Computed values

β-As2Te3, +1.6% biaxial strain in the (0001) plane / BEEF-vdW / volume 30.2 Å³/atom; vs measured: unstrained As2Te3 (C2/m): volume 28.47 Å³/atom (diffraction)